Computed values

With PET-MAD-S 1.6 (machine-learned potential), we obtain for ZrHfSi2 [P21/m] a lowest optical phonon at the zone centre (negative if imaginary) of 112.7 cm⁻¹.
With PET-OMat-S+D3(BJ) (machine-learned potential), we obtain for SrMgSe2 [R-3m] (remark: without LO-TO splitting) a highest zone-center phonon of 259 cm⁻¹.
Calculations on M'-YTaO4 [P2/c, No. 13] (+0.8% uniaxial strain along [100]) with PBE yield a calculated smallest direct gap of 4.367 eV. When unstrained YTaO4 (C2/c) is measured, the band gap is 5.0 eV (transmittance).
With PBE, we obtain for Au2CuSn3 [Cmc21] (+1% biaxial strain in the (001) plane) a volume of 22.6 Å³ per atom.
Calculations on alpha-Li3AlH6 (+1% uniaxial strain along [0001]) with PBEsol yield a lowest optical phonon at the zone centre (negative if imaginary) of 187.4 cm⁻¹, a mean electronic relative permittivity of 3.975, a long-wavelength refractive index (mean over directions) of 1.994 and a birefringence (extraordinary less ordinary index) of -0.038.
Calculations on Sr2ZrSnO6 [C2/m] (+0.75% biaxial strain in the (001) plane) with rigid-ion Morse (force field) yield a volume of 13.9 Å³ per atom.
With PET-OMat-S (machine-learned potential), we obtain for ZrTi6PtSi8 [Pm] (+2.25% uniaxial strain along [001], other dimensions held) an energy relative to the unstrained cell of 4.180 meV/atom and a uniaxial stress, positive in tension of 3.751 GPa.
Calculations on C15 TaCo2 [Fd-3m, No. 227] (+3.6% uniaxial strain along [001], other dimensions held) with PBE yield a calculated band gap of 0.00 eV.
With PET-OMat-S (machine-learned potential), we obtain for Ni2Ag3Cu2Ga [Pmmm] a lowest optical phonon at the zone centre (negative if imaginary) of 80.60 cm⁻¹.
Calculations on GeSi8C3 [Cm, No. 8] with LAK yield a density of states within about 0.4 eV of the Fermi level of 0.078 states/eV per atom.
Calculations on Ca3Zn2O5 [R-3m, No. 166] with rigid-ion Morse (force field) (remark: without LO-TO splitting) yield a highest zone-center phonon of 667 cm⁻¹.
Calculations on high quartz (SiO2) (+2% uniaxial strain along [0001]) with HSE06@PBE yield a calculated band gap of 7.48 eV. In experiments on unstrained SiO2 (phase not stated), the band gap is 9.0 eV (indirect).
Calculations on NbRh [Pmma, No. 51] with r²SCAN yield a longest distance from Nb to its first shell of neighbours of 3.011 Å.
Calculations on ordered Ta1.6Nb0.4Si [C2/m, No. 12] with PBEsol yield a density of 11.43 g/cm³, a mean distance to the nearest neighbour of 2.545 Å, a lattice constant a of 20.32 Å, a lattice constant b of 3.317 Å, a lattice constant c of 7.859 Å and a β of the conventional cell of 103.5 °.
With HSE06@PBE, we obtain for NaLaZr2O6 [Amm2, No. 38] a calculated smallest direct gap of 5.654 eV.
Calculations on Sc2Se3 [Pnma, No. 62] (+2% biaxial strain in the (100) plane) with PBE0 yield a calculated smallest direct gap of 1.777 eV. When unstrained Sc2Se3 (Fddd) is measured, the band gap is 2.13 eV.
With r²SCAN, we obtain for rhombohedral perovskite KNbO3 (-2.4% uniaxial strain along [11-20], other dimensions held) a calculated smallest direct gap of 3.469 eV.
Calculations on NbTa2MoS8 [P-6m2, No. 187] with MS2 (remark: doubtful: it includes the strain energy of another functional's geometry) yield a formation energy of -1.02 eV per atom.
Calculations on BaScIr6Si4 [P6/mmm, No. 191] with PBEsol (remark: doubtful) yield a density of states within about 0.4 eV of the Fermi level of 0.337 states/eV per atom.
Calculations on ordered Sn0.1Si0.9 [I-4m2, No. 119] (on the lattice of GeSi9) with PBE yield a mean distance to the nearest neighbour of 2.362 Å and a mean distance from the Sn site to its 4 nearest neighbours of 2.520 Å.
Calculations on ScIn2AlO6 [R3, No. 146] with B3LYP yield a calculated band gap of 4.87 eV.
Calculations on Tl2SnTe3 [C2/m, No. 12] (-2.4% biaxial strain in the (001) plane) with rev-vdW-DF2 yield a longest distance from Te to its first shell of neighbours of 2.828 Å and a strain normal to the (001) plane of 1.912 %.
Calculations on LaRu2As2 [I4/mmm, No. 139] with PBEsol (remark: without LO-TO splitting) yield a highest zone-center phonon of 277 cm⁻¹.
Calculations on cubic PbHfO3 [Pm-3m] with PBE yield a density of 10.06 g/cm³, a mean distance to the nearest neighbour of 2.248 Å, a lattice constant a of 4.152 Å and a mean distance from the Pb site to its 12 nearest neighbours of 2.936 Å.